Task: estimate the MACE-MPA-0 (machine-learned potential) result for y-YDS.
Answer: volume 13.3 Å³/atom
Experiment gives it a volume of 12.79 Å³/atom (diffraction).

Task: estimate the SevenNet-0 (machine-learned potential) result for PtZn7 (Fm-3m) (+1.5% biaxial strain in the (110) plane).
Answer: volume 14.5 Å³/atom

Task: estimate the MACE-MPA-0 (machine-learned potential) result for tetragonal Ni₁₃CoIr₂ (P4/mmm, tetragonal).
Answer: volume 11.5 Å³/atom

Task: estimate the rev-vdW-DF2 result for monoclinic AgAuS₂ (C2/m, monoclinic).
Answer: volume 20.3 Å³/atom